Formula	Symmetry	System	observed	Functional	Remark	Result
ScPb2TaO6	Pmm2	+2% uniaxial strain along [001], other dimensions held	-	DFT-LDA	-	computed VBM–CBM gap 2.41 eV
W6Mo	Fmmm	+1% biaxial strain in the (010) plane	-	DFT (PBE)	-	average DOS within approximately ±0.2 eV of the Fermi level 0.498 states/eV per atom; strain energy 5.083 meV per atom; average in-plane stress (σ_xx + σ_yy)/2 (tensile > 0) 4.901 GPa
MgZn3O4	P3m1	+0.8% uniaxial strain along [1-100]	-	DFT-LDA	-	directional harmonic mean hole mass ⟨1/m_h*⟩⁻¹ 0.656 m_0; strain energy 0.265 meV per atom; uniaxial stress (tension positive) 1.016 GPa
Sc2AlP3	P-6m2	at 10 GPa	-	RPBE	-	average DOS within approximately ±0.2 eV of the Fermi level 0.187 states/eV per atom
NbTaK2O6	Pm	-	-	MACE-MPA-0 (machine-learned potential)	-	average volume per atom 13.4 Å³ per atom
CoNiSi2Bi2	R3m	-	-	MACE-MPA-0 (machine-learned potential)	-	second-order elastic constant C11 88.57 GPa; second-order elastic constant C12 86.26 GPa; second-order elastic constant C13 86.19 GPa; second-order elastic constant C33 108.0 GPa; second-order elastic constant C44 29.82 GPa
ScInSiS	P3m1	-	-	PBE+D3(BJ)	without LO-TO splitting	highest optical phonon frequency at Γ 322 cm⁻¹
AlNb2C MAX phase	-	(11-20)-plane biaxial strain: +1%	-	DFT (PBEsol)	-	strain component in the direction normal to (11-20) -0.635 %
Ca4KAsO3	P-6m2	-3% biaxial strain in (10-10), no Poisson relaxation	-	HSE06@PBE	-	computed direct gap E_g,dir 2.399 eV
ReHfBa2O6	P4/mmm	-	-	DFT (PBE)	-	average volume per atom 14.1 Å³ per atom
AlPdZrHf	F-43m	-	-	DFT (PBE)	-	average DOS within approximately ±0.2 eV of the Fermi level 1.611 states/eV per atom; average v_F 2.165 10⁵ m/s
GaInNAs	R3m	(11-20)-plane biaxial strain: +1%	-	DFT-LDA	-	average volume per atom 18.5 Å³ per atom
GeP	-	2D form, biaxial strain ε_∥ = +1%	-	PBE0@PBE	-	conduction band minimum below the vacuum level 3.44 eV
rutile WO2	P42/mnm	-	-	MS2	-	computed VBM–CBM gap 0.00 eV
MoMnO4	Cmmm	-	MoMnO4 (C2/m): highest zone-centre phonon = 944 cm⁻¹ (powder, Raman spectroscopy)	SevenNet-0 (machine-learned potential)	doubtful: it relaxed to a cell whose proportions differ from the given one's by over 8%; without LO-TO splitting	highest optical phonon frequency at Γ 638 cm⁻¹
WCuAl4	Cmme	-	-	DFT (PBE)	-	average DOS within approximately ±0.4 eV of the Fermi level 0.519 states/eV per atom
InCd2N	Cmcm	-	-	PET-MAD-S 1.6 (machine-learned potential)	doubtful: it relaxed to a cell whose proportions differ from the given one's by over 8%	average volume per atom 19.1 Å³ per atom
V3O4	Fd-3m	-	-	MS2	-	average DOS within approximately ±0.4 eV of the Fermi level 0.499 states/eV per atom; spin polarization around the Fermi energy 99.72 %; largest local spin magnetic moment μ_spin 2.217 μB
WS2	-	2D form	-	DFT (PBE)	without LO-TO splitting	highest optical phonon frequency at Γ 428 cm⁻¹
HfCrN2	P-6	-	-	SevenNet-l3i5 (machine-learned potential)	-	second-order elastic constant C44 49.36 GPa; VRH Poisson's ratio 0.397; polycrystalline longitudinal elastic wave velocity v_l 5.257 km/s; transverse wave speed c_T in a polycrystalline solid 2.171 km/s; Debye temperature derived from elastic moduli 328.4 K
PbTl2O3	Cmcm	with the lattice vectors of Cs2PbO3	-	HSE06 hybrid DFT	-	computed direct gap E_g,dir 1.426 eV
ZnCuO2	P3m1	-	-	r2SCAN meta-GGA	-	E_f -1.04 eV per atom
NiCo2Si6	Fmmm	-	-	DFT (PBE)	-	average DOS within approximately ±0.4 eV of the Fermi level 0.262 states/eV per atom
CsCl-type RbBr	Pm-3m	-	-	DFT (PBEsol)	-	electron effective mass 0.31 m_0
LiS	P-62m	-	-	DFT (PBE)	-	E_f -0.92 eV per atom
Bi2Cr2BaO	P4/mmm	-	-	DFT (PBE)	-	E_f -0.55 eV per atom
InAgClBr	Amm2	-1% [100] uniaxial strain	-	rev-vdW-DF2	-	unit-cell parameter a 3.906 Å; lattice parameter b 4.099 Å; unit cell dimension c 13.88 Å; crystallographic density D_x 5.051 g cm⁻³; ⟨d_NN⟩ 2.784 Å; minimum first-shell coordination distance d_min of Ag 2.614 Å
BaCu2O2	I41/amd	-3% biaxial strain in the (100) plane	unstrained BaCu2O2 (I41/amd): volume = 16.48 Å³/atom (diffraction)	rigid-ion Morse (force field)	-	average volume per atom 15.4 Å³ per atom
NiSi2	Fm-3m	-	a = 5.41 Å (C1 (CaF2 type)), density = 4.84 g/cm³ (C1 (CaF2 type))	DFT (PBEsol)	-	unit-cell parameter a 5.390 Å; crystallographic density D_x 4.873 g cm⁻³; ⟨d_NN⟩ 2.334 Å
rock salt CdS	Fm-3m	-	-	r2SCAN meta-GGA	-	total energy per atom referenced to the wurtzite (B4) structure 83.23 meV per atom
Fe3Si	Pm-3m	-	Fe3Si (Fm-3m): volume = 11.24 Å³/atom (diffraction)	DFT (PBEsol)	-	average volume per atom 11.0 Å³ per atom
Rh5Gd	P6/mmm	with the lattice vectors of GdCo5	-	DFT (PBEsol)	-	average DOS within approximately ±0.2 eV of the Fermi level 0.882 states/eV per atom; spin polarization around the Fermi energy 2.96 %